1. AlGaLi2O4 [Pmn2_1, No. 31]: PBEsol formation energy per atom -2.44 eV per atom
2. FeNb2Zn [P4/mmm, No. 123]: MACE-MPA-0 (machine-learned potential) formation energy per atom -0.02 eV per atom
3. In2Al4PSb5 [P3m1]: r2SCAN formation energy per atom -0.23 eV per atom
4. SrPt4O8 [R-3m]: r2SCAN (remark: doubtful: the cells may be in different spin or electronic states, so their differences needn't come from the stated change) formation energy per atom -0.85 eV per atom
5. AlCNb2 MAX phase: SevenNet-0 (machine-learned potential) formation energy per atom -0.56 eV per atom
6. WO3 [P-421m]: PBEsol formation energy per atom -2.20 eV per atom; vs measured: WO3 (P21/c): formation enthalpy = -842.9 kJ/mol
7. Ag2Pt4S3Se3 [P3m1, No. 156]: r2SCAN formation energy per atom -0.40 eV per atom
8. ordered Hf0.25Zr0.75O2 [C222, No. 21]: WC (remark: doubtful: it includes the strain energy of another functional's geometry) formation energy per atom -3.56 eV per atom
9. RbSnTe2 [I4/mcm]: MS1 (remark: doubtful: it includes the strain energy of another functional's geometry) formation energy per atom -0.58 eV per atom
10. GeInLiSe4 [I-4, No. 82]: HSE06 formation energy per atom -0.71 eV per atom
11. Ca2In4O9Sr [R32, No. 155]: PBEsol formation energy per atom -2.11 eV per atom
12. Ba4O5Zn [I4, No. 79]: AM05 (remark: doubtful: it includes the strain energy of another functional's geometry) formation energy per atom -2.28 eV per atom
13. Pt3SSe5 [P31m, No. 157]: LDA (remark: doubtful: it relaxed to a cell whose proportions differ from the given one's by over 8%) formation energy per atom -0.44 eV per atom
14. Mn3Pt [Pm-3n]: HSE06 (remark: doubtful: it includes the strain energy of another functional's geometry) formation energy per atom -0.20 eV per atom
15. HgS4Sn2Zn [Cm, No. 8]: PBEsol formation energy per atom -0.41 eV per atom
16. Mg2Pb2SeTe3 [P-4m2, No. 115]: r2SCAN formation energy per atom -0.72 eV per atom